Calculations on BiAl(BO3)2 in C2, No. 5 (gap: HSE06, wavelength: 589, thickness: 500) with r2SCAN with independent particles and HSE06's gap, where absorption reaches 1 per μm (remark: by direct transitions alone, 0.30 eV above the indirect gap) yield a photon energy at α = 1 × 10⁴ cm⁻¹ of 5.94 eV.
With r2SCAN's bands fitted to HSE06's (with spin-orbit coupling), we obtain for cubic BaZrO3 in Pm-3m a band-gap energy of the bands employed, from HSE06 with spin-orbit coupling (SOC) of 4.66 eV.
With r²SCAN, we obtain for Sr$_{4}$RhPt in C2/c a volume per atom of 32.4 Å3/atom.
Calculations on SrAg2SiS4 in I-42m with r²SCAN yield a volume per atom of 21.9 Å3/atom.
With r2SCAN+rVV10, we obtain for Dy$_{2}$GeO$_{5}$ (10-1) in C2/c a γ$_{surf}$ of 1.28 J m-2.
Calculations on Ti$_{2}$TaC$_{3}$ in Pnma with r²SCAN yield a calculated band gap E$_{g}$ of 0.00 eV.
With r2SCAN+D4, we obtain for Sc$_{4}$SbTe$_{3}$ in P6$_{3}$/mmc a bulk modulus B of 70 GPa.
Calculations on GeAsSe in Pnna with DD-r2SCANH with spin-orbit coupling yield a calculated band gap E$_{g}$ of 2.38 eV.
With r2SCAN+rVV10, we obtain for wurtzite lithium iodide a shear modulus of 5 GPa and an E of 15 GPa. When LiI (NaCl structure, Fm-3m) is measured, the shear modulus is 10.89 GPa (polycrystal, 298 K, Voigt-Reuss-Hill average of single-crystal constants, from single-crystal elastic constants) and the Young's modulus is 27.45 GPa (polycrystal, 298 K, Voigt-Reuss-Hill average of single-crystal constants, from single-crystal elastic constants).
Calculations on CuMg$_{2}$AlSe$_{4}$ in I-42m with r2SCAN+rVV10 yield a bulk modulus B of 60 GPa.
Calculations on the (116) surface of Nb6MoRu in I4/mmm with r2SCAN+rVV10 yield a γ$_{surf}$ of 3.04 J m-2.
Calculations on Ca$_{3}$SnSe$_{4}$ (0001) in R-3m with r2SCAN+rVV10 yield a VBM depth below vacuum of 5.20 eV.
Calculations on RbCd$_{4}$As$_{3}$ in R-3m with r²SCAN yield a magnetic moment of 0.00 μB per atom.
With r2SCAN+rVV10, we obtain for SbTe$_{2}$ in P-3m1 a volume per atom of 31.8 Å3/atom.
With r²SCAN, we obtain for V$_{4}$Si$_{2}$C (121) in Pbam a γ$_{surf}$ of 2.75 J m-2.
Calculations on the (100) surface of Li2Ca2Ta3O10 in I4/mmm with r²SCAN yield a WF of 2.07 eV.
With r²SCAN, we obtain for YNi$_{2}$Al$_{3}$ in P6/mmm an E$_{f}$ of -0.69 eV atom⁻¹.
Calculations on MnTi$_{2}$S$_{6}$ in P-3m1 with HSE yield a calculated band gap E$_{g}$ of 0.58 eV.
Calculations on chalcopyrite cadmium silicon arsenide (temperature: 300, mass of: Cd, mass: 24.3) with Boltzmann equation in the hybrid HSE06, with Cd's mass set to 24.3 yield a coherence fraction κ$_{C}$/κ$_{L}$ at 300 K (HSE06 phonon BTE, one element's mass changed) of 0.60 %, a HSE06-BTE ratio of four-phonon to total scattering for heat-conducting modes at T = 300 K, with the mass of one atomic species altered of 14.2 %, a median mean free path for heat conduction at 300 K from the phonon Boltzmann equation with HSE06 and a modified mass for one element of 234.2 nm, a κ$_{L}$ along a at 300 K (HSE06 BTE, one element's mass changed) of 19.17 W/mK, a lattice thermal conductivity along the b axis at 300 K from the Boltzmann transport equation in HSE06 with the atomic mass of one element changed of 19.17 W/mK and a HSE06 phonon thermal conductivity in the c direction at 300 K from the Boltzmann transport equation with the mass of one atomic species changed of 17.10 W/mK.
With rev-vdW-DF2, we obtain for 2H-TaSe2 in P63/mmc a volume per atom of 22.2 Å3/atom. As measured, it has a volume of 21.58 Å³/atom (diffraction).
With r2SCAN+rVV10, we obtain for AuPb$_{3}$ in I-42m a magnetic moment of 0.00 μB per atom.
With HSE, we obtain for CdZn$_{2}$O$_{3}$ in Imm2 a calculated E$_{g}$ (direct) of 1.71 eV and a calculated electronic band gap E$_{g}$ with SOC included of 1.70 eV.
With r2SCAN+U, we obtain for Ba$_{2}$Cu$_{2}$O$_{5}$ in Pna2$_{1}$ an a-axis lattice thermal conductivity κ$_{lat}$ at 300 K (r2SCAN+U, phonon BTE) of 2.10 W/mK, a lattice contribution to the thermal conductivity along b at 300 K (Peierls–Boltzmann equation, r2SCAN with a Hubbard U correction) of 2.58 W/mK, a c-axis lattice thermal conductivity at 300 K from the Boltzmann transport equation with r2SCAN+U of 2.28 W/mK, a phonon thermal conductivity κ$_{ph}$ in the direction where it is highest, from the Boltzmann equation with r2SCAN+U at 300 K of 2.58 W/mK, a phonon mean free path at 50% cumulative lattice thermal conductivity at 300 K (BTE, r2SCAN+U) of 37.3 nm and a κ$_{l}$,avg (300 K, isotopically pure, BTE, r²SCAN+U) of 2.34 W/mK.
Calculations on ZnBe$_{3}$Te$_{4}$ in P-43m with strained cells' levels (r2SCAN, without spin-orbit coupling) yield a CBM deformation potential E$_{def}$ of 0.6 eV.
With r²SCAN, we obtain for HoCoGe$_{3}$ in I4mm a theoretical density of 8.48 g/cm^3, a formation energy with respect to competing phases of 39 meV atom⁻¹ and a DOS at the Fermi level of 0.29 per eV per atom.
Calculations on La$_{2}$ZnO$_{4}$ in Pnma (temperature: 900, bands: hse06, doping: 19) with Boltzmann transport with scattering in proportion to the density of states (r2SCAN's bands fitted to HSE06's, with spin-orbit coupling) yield a thermoelectric power for 10¹⁹ electrons/cm³ at 900 K in the DOS scattering model of -315 μV/K and a S (p = 10¹⁹ cm⁻³, T = 900 K, 1/τ ∝ DOS) of 568 μV/K.
With r2SCAN, with independent particles, we obtain for YCo$_{12}$B$_{6}$ in R-3m an extinction coefficient k of the film at 193 nm of 2.11 and a refractive index n of the film at 193 nm of 1.78.
With r²SCAN, we obtain for YAlO3 in Pnma a κ$_{ph}$,a (300 K, r2SCAN BTE) of 9.76 W/mK, a b-axis κ$_{l}$ at T = 300 K obtained by solving the BTE with the r²SCAN functional of 12.27 W/mK, a κ$_{L}$,c(300 K) from DFT (r2SCAN) + phonon BTE of 11.87 W/mK, a κ-weighted median phonon MFP (r2SCAN, BTE, 300 K) of 79.9 nm, an isotopically pure average lattice thermal conductivity at 300 K (r2SCAN, BTE) of 11.33 W/mK and a four-phonon contribution to the total scattering rate of heat-carrying phonons at 300 K (BTE, r2SCAN) of 3.3 %. Experiment gives it a thermal conductivity of 11 W/(m K) (orthorhombic) and a thermal conductivity of 11 W/(m K) (orthorhombic, single crystal, 300 K, undoped).
Calculations on InAlTe$_{3}$ in Cc with r2SCAN+rVV10 yield a theoretical density of 5.13 g/cm^3, a formation energy with respect to competing phases of -1 meV atom⁻¹ and an energy of cohesion of 3.25 eV atom⁻¹.
With r²SCAN, we obtain for alpha-B2O3 in P3121 a shear modulus of 51 GPa and an E of 115 GPa. When B2O3 (amorphous) is measured, the shear modulus is 6.9 GPa and the Young's modulus is 17 GPa.
Calculations on Sr$_{2}$LaNbO$_{6}$ in P2$_{1}$/c with HSE yield a calculated E$_{g}$ (direct) of 4.93 eV.
Calculations on InAlN2 in Pna21 with HSE yield a calculated E$_{g}$ (direct) of 2.82 eV, a theoretical density of 5.58 g/cm^3 and a formation energy with respect to competing phases of 53 meV atom⁻¹. In the lab, Al0.5In0.5N (alloy, wurtzite, P63mc) shows an optical gap of 2.56 eV (film, sputtered on sapphire, degenerate n-type 10^20-10^21 cm-3, Burstein-Moss shifted).